In experiments on AlBO3 (R-3c), the bulk modulus is 207.2 GPa (synchrotron powder XRD in a diamond anvil cell at room temperature).
Q: What does PET-OMat-S (machine-learned potential) give for calcite-type AlBO3 (space group R-3c)?
A: The bulk modulus is 200 GPa.

Task: estimate the PBEsol result for Ti2FeRe (space group P4/mmm).
Answer: bulk modulus 224 GPa

Q: What does PBEsol give for HgSe2Zn (space group P3m1)?
A: The bulk modulus is 56 GPa.

Experimentally, BP (F-43m) has a bulk modulus of 173 GPa (zinc blende, elastic measurements).
Q: What does PBE give for zinc-blende BP (space group F-43m)?
A: The bulk modulus is 162 GPa.

In the lab, HfC (Fm-3m) shows a bulk modulus of 241 GPa (298 K).
Task: estimate the PBEsol result for rock salt hafnium(IV) carbide (space group Fm-3m).
Answer: bulk modulus 255 GPa

Q: What does PBEsol give for Ga2InAs2Sb (space group I-4m2)?
A: The bulk modulus is 58 GPa.

As measured, Mg (P63/mmc) at ambient pressure has a bulk modulus of 34 GPa (polycrystal, 293 K).
Q: What does PBE give for hcp Mg (space group P63/mmc) (at 2 GPa)?
A: The bulk modulus is 44 GPa.

Q: What does PBEsol give for YAlN2 (space group P3m1)?
A: The bulk modulus is 138 GPa.

Q: What does PBEsol give for Ge3Si (space group P-4m2) (+4.5% uniaxial deformation along [001])?
A: The bulk modulus is 67 GPa.

Task: estimate the PBEsol result for InN2Sc (space group P-4m2) (-1% biaxial strain parallel to (001)).
Answer: bulk modulus 145 GPa

Q: What does PET-OMAD-S (machine-learned potential) give for SeTe3Zn4 (space group P-43m)?
A: The bulk modulus is 52 GPa.

Q: What does PBEsol give for AgTlY2 (space group Fm-3m)?
A: The bulk modulus is 70 GPa.